Computed values

According to PBEsol, manganese cobalt gallium nitride (Mn3Co3Ga2N2) (#47) (-3% biaxial strain in the (100) plane) has a lattice constant a of 3.769 Å, a lattice constant b of 3.601 Å, a lattice constant c of 7.182 Å, a density of 8.672 g/cm³, a mean distance to the nearest neighbour of 1.961 Å and a shortest distance from Co to its first shell of neighbours of 1.782 Å.
According to PBE, InN4SbSr2 (#12) (-0.75% biaxial strain in the (001) plane) has a lattice constant a of 11.69 Å, a lattice constant b of 3.432 Å, a lattice constant c of 5.993 Å, a density of 6.569 g/cm³, a mean distance to the nearest neighbour of 2.341 Å and a shortest distance from In to its first shell of neighbours of 2.379 Å.
According to PBE, Pb2SSe (P4/mmm) has a lattice constant a of 4.327 Å, a lattice constant c of 6.114 Å, a density of 7.623 g/cm³, a mean distance to the nearest neighbour of 3.057 Å, a shortest distance from Pb to its first shell of neighbours of 3.057 Å and a longest distance from Pb to its first shell of neighbours of 3.059 Å.
At the r2SCAN level, HfZrN2O (Cm) (+4.5% biaxial strain in the (010) plane) shows a lattice constant a of 14.30 Å, a lattice constant b of 3.185 Å, a lattice constant c of 8.549 Å, a density of 8.167 g/cm³, a mean distance to the nearest neighbour of 2.152 Å and a shortest distance from Hf to its first shell of neighbours of 2.067 Å.
According to PBEsol, the Fe-Pt-Ni compound FePtNi6 (#25) has a lattice constant a of 4.078 Å, a lattice constant b of 5.034 Å, a lattice constant c of 4.347 Å, a density of 11.22 g/cm³, a mean distance to the nearest neighbour of 2.471 Å and a shortest distance from Fe to its first shell of neighbours of 2.479 Å.
At the r2SCAN level, NiAl (nickel monoaluminide) (#12) (-1% biaxial strain in the (010) plane) shows a lattice constant a of 10.99 Å, a lattice constant b of 2.728 Å, a lattice constant c of 4.995 Å, a density of 5.900 g/cm³, a mean distance to the nearest neighbour of 2.423 Å and a shortest distance from Ni to its first shell of neighbours of 2.409 Å. Measurements on unstrained NiAl (B2, Pm-3m) find a density of 5.9 g/cm³.
At the r²SCAN+D3(BJ) level, AlBN2 (#25) shows a lattice constant a of 2.751 Å, a lattice constant b of 6.811 Å, a lattice constant c of 9.928 Å, a density of 2.350 g/cm³ and a mean distance to the nearest neighbour of 1.543 Å.
According to PBEsol, GeO6Si2 (#21) (+2.4% biaxial strain in the (100) plane) has a lattice constant a of 5.049 Å, a lattice constant b of 9.301 Å, a lattice constant c of 5.832 Å, a density of 2.726 g/cm³, a mean distance to the nearest neighbour of 1.647 Å and a shortest distance from O to its first shell of neighbours of 1.627 Å.
According to r2SCAN, the Mg-Au-Ga compound MgAuGa (#189) has a lattice constant a of 7.356 Å, a lattice constant c of 3.386 Å, a density of 9.135 g/cm³, a mean distance to the nearest neighbour of 2.711 Å, a shortest distance from Mg to its first shell of neighbours of 2.809 Å and a longest distance from Mg to its first shell of neighbours of 3.386 Å. In experiments on it, a = 7.368, c = 3.374 Å (296 K, X-ray diffraction).
According to PBE, BaEu3O4 (Pm-3m) has a lattice constant a of 5.213 Å, a density of 7.706 g/cm³ and a mean distance to the nearest neighbour of 2.606 Å.
At the PBE+U level, lanthanum chromium titanium oxide (La3Cr5TiO14) (#150) shows a lattice constant a of 8.136 Å and a lattice constant c of 5.380 Å.
According to r2SCAN, brownmillerite Sr2In2O5 (Ima2) (+0.8% uniaxial strain along [100]) has a lattice constant a of 16.02 Å, a lattice constant b of 6.060 Å, a lattice constant c of 5.833 Å, a density of 5.687 g/cm³, a mean distance to the nearest neighbour of 2.170 Å and a shortest distance from Sr to its first shell of neighbours of 2.492 Å. In experiments on Sr2In2O5 (Ima2), a = 15.84, b = 6.049, c = 5.81 Å (diffraction, on the paper's own axes).